Computed values

Within r2SCAN, Ga6P2As3Sb (Cm) (+6.75% shear strain between [100] and [010]) is found to have an energy relative to the unstrained cell of 13.11 meV/atom and a shear stress of 2.703 GPa.
Within PBE, HgZn3S2Se2 (P3m1) is found to have a hole mass (harmonic mean over directions) of 0.237 m_e.
Within GW (G0W0 from LDA), SnSiO4 (Cmmm) is found to have a calculated band gap of 3.84 eV.
Al6P4SbAs (Pm) was studied in PET-MAD-S 1.6+D3(BJ) (machine-learned potential), where its shear modulus (Hill average) equals 41.34 GPa and its Young's modulus (Hill average) equals 104.3 GPa.
Sc2Ta2Al3GaSi4 (C2) (-1% biaxial strain in the (001) plane) was studied in PBE, where its density of states within about 0.4 eV of the Fermi level equals 0.651 states/eV per atom, its energy relative to the unstrained cell equals 2.710 meV/atom and its mean in-plane stress, positive in tension equals -2.630 GPa.
Within PET-OMat-S (machine-learned potential), half-Heusler DyPtBi (-0.5% biaxial strain in the (001) plane) is found to have a volume of 25.4 Å³/atom.
Within Stillinger-Weber (force field), Cd2Zn3Te5 (R3m) (remark: without LO-TO splitting) is found to have a top optical phonon of 270 cm-1.
LaBiAl2O6 (P4/nbm) was studied in PBE, where its calculated band gap equals 2.88 eV.
FeP2S4 (Pnma) (at 3 GPa) was studied in HSEsol (remark: doubtful), where its calculated band gap equals 1.45 eV.
Within PET-OMAD-S+D3(BJ) (machine-learned potential), 2H-WSe2 (+2.4% biaxial strain in the (0001) plane) is found to have a volume of 19.5 Å³/atom. As measured, unstrained WSe2 (P63/mmc) has a volume of 20.26 Å³/atom (diffraction).
Nb4S3Se4Te (P3m1) was studied in rev-vdW-DF2, where its volume equals 21.6 Å³/atom.
ZrMoN2 (P4/mmm) was studied in PBEsol, where its density of states within about 0.2 eV of the Fermi level equals 0.615 states/eV per atom and its mean Fermi velocity equals 5.060 10⁵ m/s.
Within GLLB-SC, Cd3Hg3Be5ZnS12 (P31m) (-3% biaxial strain in the (0001) plane) is found to have a calculated smallest direct gap of 1.468 eV.
Within r2SCAN, wurtzite AlN (P63mc) is found to have a volume of 10.4 Å³/atom. In the lab, it shows a volume of 10.43 Å³/atom (diffraction).
Within PBEsol, AgScPt3O8 (R3m) (remark: doubtful) is found to have a hole mass (harmonic mean over directions) of 4.701 m_e.
Within PBEsol, YAlO3 (I4/mcm) (at 16 GPa) is found to have a calculated band gap of 3.59 eV.
Within PET-OMAD-S+D3(BJ) (machine-learned potential), AlBN2 (P-4m2) (-2% biaxial strain in the (100) plane) is found to have a volume of 7.7 Å³/atom.
α-Ge3N4 (+3.6% uniaxial strain along [0001], other dimensions held) was studied in HSE06@PBE, where its calculated smallest direct gap equals 3.465 eV.
Hf2Si2PBr (P4mm) was studied in PBE, where its lowest optical phonon at the zone centre (negative if imaginary) equals 88.88 cm⁻¹.
Within PBEsol, ScInN2 (P4/mmm) (+0.5% uniaxial strain along [110]) is found to have an energy relative to the unstrained cell of 0.218 meV/atom and a uniaxial stress, positive in tension of 1.307 GPa.
Within PBEsol, CdHgZn3S5 (R3m) (-1.5% biaxial strain in the (11-20) plane) is found to have a volume of 21.2 Å³/atom.
Within PBE, TaVO4 (Cmmm) (on the lattice of TaNbO4) is found to have a net moment of 0.32 μB/atom.
MnCoPdNi (Pmmm) (-2% biaxial strain in the (100) plane) was studied in PBE, where its volume equals 12.5 Å³/atom.
Within non-SCC DFTB (tight binding), β-Si3N4 is found to have an energy relative to the P31c structure of -2.90 meV/atom.
In3AsSb2 (I-4m2) (+2.25% biaxial strain in the (001) plane) was studied in r2SCAN, where its volume equals 33.6 Å³/atom.
Within PET-OMat-S (machine-learned potential), CdHgSSe (P3m1) is found to have a shear modulus (Hill average) of 15.58 GPa, a Young's modulus (Hill average) of 42.05 GPa, an elastic constant C11 of 67.71 GPa, an elastic constant C12 of 38.49 GPa, an elastic constant C13 of 31.67 GPa and an elastic constant C33 of 78.91 GPa.
Within Tersoff (force field), orthorhombic tridymite (SiO2) (C2221) (+2.4% uniaxial strain along [100], other dimensions held) is found to have an energy relative to the unstrained cell of 2.511 meV/atom and a uniaxial stress, positive in tension of 2.136 GPa.
Within PBE, Si2GeSn (Cm) (-0.5% biaxial strain in the (001) plane) is found to have a density of states within about 0.4 eV of the Fermi level of 0.089 states/eV per atom, an energy relative to the unstrained cell of 0.607 meV/atom and a mean in-plane stress, positive in tension of -0.754 GPa.
Within PBEsol, YInN2 (P4/mmm) (on the lattice of YScN2) is found to have an elastic constant C44 of 113.0 GPa.
CrMoN2 (Pmm2) was studied in PBE, where its energy of formation equals -0.39 eV/atom.
Li6CdO4 (P42/nmc) was studied in SCAN, where its mean electron mass equals 0.57 m_e.
PtNiSi (F-43m) was studied in PBE, where its density of states within about 0.2 eV of the Fermi level equals 0.596 states/eV per atom and its mean Fermi velocity equals 6.774 10⁵ m/s.